Calculated properties

Formula & Symmetry & Case & Method & Remark & Result & measured \\
\hline
molybdenum disulfide & R$\bar{3}$m & keeping the HfS$_2$ lattice & rVV10 & doubtful & average distance from each atom to its closest neighbor 2.510 Å; ⟨d$_{NN}$⟩ (Mo site, 6-fold coordination) 2.510 Å & - \\
scandium arsenate & Pbcn & - & DFT-PBEsol & - & v$_t$ (polycrystal) 3.505 km/s; Debye temperature from elastic constants 532.7 K & - \\
Pb3Ga3Ge2SbO14 & P321 & - & DFT-PBEsol & - & Debye temperature from elastic constants 326.5 K & - \\
Mg3BeO4 & Cm & - & DFT-r2SCAN & - & m$_e$* 0.40 m₀ & - \\
BaGeF$_4$ & P4/mmm & - & MS1 & - & hole effective mass (harmonic mean over directions) 2.399 m₀ & - \\
Mg2Zn3S4Se & R3m & - & PET-OMAD-S (machine-learned potential) & - & V/N 21 Å3/atom & - \\
radium zirconium oxide (RaZrO$_3$) & Pm$\bar{3}$m & - & DFT-PBEsol & - & wavenumber of the lowest-lying optical phonon at the Brillouin zone centre (negative if imaginary) 112.8 cm^-1; ε$_∞$ (isotropic average) 5.019; orientationally averaged refractive index in the long-wavelength limit 2.240; refractive index difference n$_e$ − n$_o$ 0.000 & - \\
Mg3Zn2S3Se2 & Cm & - & PBE0 & - & V/N 23 Å3/atom & - \\
intermetallic V$_2$Co$_3$Al & P4/mmm & - & optPBE-vdW & - & electronic DOS in a window of about ±0.4 eV centered on the Fermi energy 0.940 states/eV per atom; spin polarization near the Fermi level 45.16 %; largest on-site spin moment 1.266 Bohr magnetons & - \\
silver copper titanium sulfide (Ag$_2$Cu$_2$TiS$_4$) & I$\bar{4}$2m & - & BLYP & - & V/N 22 Å3/atom & - \\
ZrTiGe & P-62m & - & DFT-r2SCAN & - & electronic DOS in a window of about ±0.2 eV centered on the Fermi energy 0.573 states/eV per atom & - \\
calcium tungstate & P2/c & -0.8% equibiaxial strain in (100) & AM05 & - & calculated minimum vertical band gap 3.522 eV & - \\
MoFeCoPb & F-43m & - & DFT-HSE06 & - & calculated electronic band gap 0.0 eV & - \\
lithium beryllium phosphide (LiBeP) & P6$_3$/mmc & - & DFT-PBEsol & - & m$_e$* 0.27 m₀ & - \\
intermetallic TaMo$_4$ & I4/m & +2.4% equibiaxial strain in (001) & DFT-PBEsol & without LO-TO splitting & highest-frequency Γ mode without LO–TO splitting 242 cm^-1 & - \\
Al$_4$N$_3$As & Pmm2 & - & DFT-HSE06 & - & wavenumber of the lowest-lying optical phonon at the Brillouin zone centre (negative if imaginary) 129.7 cm^-1 & - \\
NbTiGe$_2$Si$_2$ & C2 & - & DFT-HSE06 & - & V/N 15 Å3/atom & - \\
potassium rhodium telluride (KRhTe$_2$) & P$\bar{3}$m1 & - & AM05 & - & formation energy from the elements -0.6 eV per atom & - \\
rubidium cadmium antimonide (RbCdSb) & P6$_3$/mmc & - & PBEsol+D3(BJ) & doubtful: it relaxed to a cell whose proportions differ from the given one's by over 8% & hole effective mass (harmonic mean over directions) 0.048 m₀ & - \\
WC-type niobium nitride & - & external pressure of 7.5 GPa & PBEsol+DMFT & - & calculated electronic band gap 0.0 eV & NbN (Fm-3m) at ambient pressure: band gap 0 eV (a metal, no gap) \\
AuPS$_2$ & Pm & -1% equibiaxial strain in (100) & PET-MAD-S 1.6+D3(BJ) (machine-learned potential) & - & V/N 22 Å3/atom & - \\
intermetallic Be$_4$IrGa & F$\bar{4}$3m & - & MS-B86bl & - & V/N 10 Å3/atom & - \\
spinel magnesium orthogermanate & - & under uniaxial strain of -3% in the [001] direction & HISS & - & calculated minimum vertical band gap 6.695 eV; energy relative to the unstrained structure 6.835 meV atom⁻¹; uniaxial tensile stress (negative in compression) -7.298 GPa & Mg2GeO4 (spinel, Fd-3m): optical gap 5.1 eV (film, spectroscopic ellipsometry) \\
Cu2Zn3 & R-3m & - & PET-MAD-S 1.6 (machine-learned potential) & - & V/N 13 Å3/atom & - \\